Calculated properties

With r2SCAN, we obtain for K3Er2RhS6 in C2/m a volume of 23.5 Å³ per atom.
Calculations on ordered Mg₀.₆₂₅Zn₀.₃₇₅O in P4/mmm with r2SCAN yield a volume of 9.5 Å³ per atom.
With r2SCAN+rVV10, we obtain for La₃ZnAlS₇ in P6₃ a volume of 22.9 Å³ per atom.
Calculations on NiRh₂Bi₆ in Pnnm with r2SCAN yield a volume of 24.6 Å³ per atom.
With r2SCAN, we obtain for ordered Hf₀.₅Zr₀.₅O₂ in P1̄ a volume of 12.4 Å³ per atom.
With r2SCAN+rVV10, we obtain for Mg₇Zn₈AlOF₃₁ in Cmm2 a volume of 11.0 Å³ per atom.
Calculations on Sc₂CuSi₂ in P4/mbm with r2SCAN yield a volume of 16.6 Å³ per atom.
Calculations on Ba5PS3 in P2/m with r2SCAN+rVV10 yield a volume of 37.6 Å³ per atom.
With r2SCAN, we obtain for alpha-BaZn₂As₂ a volume of 23.2 Å³ per atom. In the lab, it shows a volume of 23.19 Å³/atom (diffraction).
With r2SCAN+D3, we obtain for ZrSb3 in P21/m a volume of 25.5 Å³ per atom.
Calculations on WRu₃ in P6̄m2 with r2SCAN yield a volume of 14.1 Å³ per atom.
With r2SCAN+U, we obtain for Zn5Ni24VO30 in C2/m a volume of 9.3 Å³ per atom.